| crystal | method | remark | highest zone-center phonon [cm⁻¹] | lab value |
|---|---|---|---|---|
| NaCl-type lithium iodide | r2SCAN0 | without LO-TO splitting | 123 | LiI (Fm-3m): highest zone-centre phonon = 144 cm⁻¹ (film, far-infrared transmission) |